Computed values

tetragonal PbTiO3, +1.5% isotropic strain within the (001) plane
functional: DFT-PBEsol
unit-cell parameter a: 3.933 angstrom
unit cell dimension c: 4.054 angstrom
D_calc: 8.024 g/cm3
avg. NN distance r_NN: 2.015 angstrom
shortest center-to-vertex distance in the Pb coordination polyhedron: 2.529 angstrom
longest Pb–neighbour distance in the first coordination sphere: 2.810 angstrom
expt.: unstrained PbTiO3 (P4mm): density 7.9 g/cm³ (single crystal); unstrained PbTiO3 (tetragonal perovskite, P4mm): a = 3.89, c = 4.13 Å (300 K, diffraction)

Ruddlesden-Popper Sr2ZrO4 in I4/mmm, No. 139, pressurized to 12 GPa
functional: DFT-PBEsol
unit-cell parameter a: 3.999 angstrom
unit cell dimension c: 12.32 angstrom
D_calc: 5.571 g/cm3
avg. NN distance r_NN: 2.103 angstrom
shortest center-to-vertex distance in the O coordination polyhedron: 1.999 angstrom
longest O–neighbour distance in the first coordination sphere: 2.290 angstrom

SrPbSiGeO6 in Pmmm, No. 47, -1.5% isotropic strain within the (001) plane
functional: PBE+D3(BJ)
V/N: 10.7 Å3/atom

CdI2-type PtSe2
functional: PBE+D3(BJ)
DOS within ~0.2 eV of E_F: 0.245 states/eV per atom
isotropic shear modulus μ (Hill approximation): 43.76 GPa
E_VRH: 108.7 GPa
C11: 192.4 GPa
C12: 61.76 GPa
C13: 42.91 GPa

gold oxide (AuO2) in Fmmm, No. 69, -3% isotropic strain within the (001) plane
functional: r²SCAN+rVV10
DOS within ~0.2 eV of E_F: 0.762 states/eV per atom
mean carrier speed at the Fermi energy: 2.476 10⁵ m/s
energy relative to the unstrained structure: 17.82 meV atom⁻¹
avg. in-plane stress (+ = tension): -5.995 GPa

ordered Hf0.25Zr0.75N in C2/m, No. 12, [010] axis strained uniaxially by +0.8%
functional: DFT (r2SCAN)
DOS within ~0.2 eV of E_F: 0.305 states/eV per atom
energy relative to the unstrained structure: 0.853 meV atom⁻¹
uniaxial stress (+ tensile, − compressive): 2.922 GPa

ordered Ta0.5Nb0.5SSe in P-6m2, No. 187
functional: DFT (r2SCAN)
DOS within ~0.2 eV of E_F: 0.823 states/eV per atom

ZrSi7C8 in P3m1
functional: GFN1-xTB (tight binding)
V/N: 12.0 Å3/atom

ordered HgS0.5Te0.5 in P4/mmm, No. 123
functional: DFT-PBEsol
V/N: 23.9 Å3/atom

2H-SiC, wurtzite input cell
functional: Tersoff (force field)
ΔE (vs. P3m1 phase): 0.00 meV atom⁻¹

Ni2NCl in P-4m2, No. 115
functional: PET-OMat-S (machine-learned potential)
compression modulus: 78 GPa

scandium niobium oxide (ScNbO4) in P-4m2, No. 115
functional: GW (G0W0@PBE)
calculated smallest direct gap: 3.217 eV
expt.: ScNbO4 (monoclinic wolframite-type, P2/c): band gap 4.8 eV (powder, UV-vis diffuse reflectance)

Pd-In compound PdIn4 in C2/m, No. 12
functional: DFT-PBEsol
⟨d_NN⟩ (Pd site, 6-fold coordination): 2.744 angstrom

ruthenium hafnium tantalum silicide (Ru4HfTaSi4) in P4/mmm, No. 123
functional: DFT-PBEsol
formation enthalpy: -0.56 eV per atom

indium gallium aluminum antimonide (InGa5AlSb7) in R3m, No. 160
functional: PET-MAD-S 1.6 (machine-learned potential)
remark: without LO-TO splitting
maximum zone-center phonon frequency (no LO-TO splitting): 317 cm⁻¹

magnesium vanadium oxide (MgV2O6) in C2/m, No. 12, [100] axis strained uniaxially by -0.8%
functional: PET-MAD-S 1.6 (machine-learned potential)
V/N: 13.2 Å3/atom
expt.: unstrained MgV2O6 (C2/m): volume 11.28 Å³/atom (diffraction)

Ta4AlGeC2 in P-6m2, No. 187
functional: PET-OMat-S (machine-learned potential)
formation enthalpy: -0.54 eV per atom

HfSSe in C2/m, No. 12
functional: PBE+D3(BJ)
softest optical mode frequency at q = 0 (negative if unstable): 56.43 cm⁻¹

Ta-W-Ga compound TaWGa6 in C2/m, No. 12
functional: SevenNet-l3i5 (machine-learned potential)
formation enthalpy: -0.04 eV per atom

ordered Sn0.125Si0.875C in R3m, No. 160
functional: DFT-PBE
softest optical mode frequency at q = 0 (negative if unstable): 78.61 cm⁻¹
mean high-frequency relative permittivity: 7.459
n_∞ (orientational average): 2.731
birefringence (n_e − n_o): 0.065

manganese oxide (MnO2) in P42nm, No. 102, +3% (001) biaxial strain, out-of-plane dimension fixed
functional: PBEsol+U
maximum local spin moment: 3.053 Bohr magnetons
expt.: unstrained MnO2 (rutile, P42/mnm): ordered moment 2.34 μB (for Mn, neutron scattering)

tin selenide (SnSe2), 2D sheet
functional: DFT-PBE
mean in-plane stiffness (2D Young's modulus): 55.43 N/m

ordered Sc2Ga0.5Al0.5As3 in P3m1, No. 156
functional: DFT (r2SCAN)
directionally averaged hole effective mass (harmonic mean): 0.287 mₑ

platinum palladium nickel silicide (Pt4PdNi3Si8) in Pm, No. 6
functional: MACE-MPA-0 (machine-learned potential)
compression modulus: 163 GPa

MnCoPd3Ni3 in P-4m2, +1% biaxial strain in the (001) plane
functional: DFT-PBEsol
out-of-plane strain ε_⊥ for the (001) orientation: -1.153 %

potassium lanthanum hafnium oxide (KLaHf2O6) in Amm2, No. 38
functional: DFT-PBE
directionally averaged hole effective mass (harmonic mean): 1.394 mₑ

Th2BiO2I in P4mm, No. 99
functional: MACE-MPA-0 (machine-learned potential)
softest optical mode frequency at q = 0 (negative if unstable): 74.76 cm⁻¹

InGaPAs in P3m1, -0.8% biaxial strain in the (0001) plane
functional: DFT-PBEsol
out-of-plane strain ε_⊥ for the (0001) orientation: 0.381 %

TaSi2C3 in Imm2, No. 44
functional: rev-vdW-DF2
unit-cell parameter a: 2.786 angstrom
unit-cell parameter b: 3.088 angstrom
unit cell dimension c: 16.13 angstrom
D_calc: 6.536 g/cm3
avg. NN distance r_NN: 1.822 angstrom
shortest center-to-vertex distance in the C coordination polyhedron: 1.632 angstrom

NiCoN2Cl2 in Amm2, on the lattice of NiZnN2Cl2
functional: DFT (r2SCAN)
DOS within ~0.2 eV of E_F: 0.534 states/eV per atom
spin polarization near the Fermi level: 13.99 %
maximum local spin moment: 1.800 Bohr magnetons

W2MoS3Se3 in Cm, +1.6% biaxial strain in the (001) plane, other dimensions held
functional: PBE+D3(BJ)
avg. NN distance r_NN: 2.447 angstrom
shortest center-to-vertex distance in the Se coordination polyhedron: 2.534 angstrom
longest Se–neighbour distance in the first coordination sphere: 2.538 angstrom

AuGaSSe in R3m, No. 160, at the lattice parameters of AuSbSSe
functional: optB88-vdW
DOS within ~0.2 eV of E_F: 0.377 states/eV per atom
mean carrier speed at the Fermi energy: 4.408 10⁵ m/s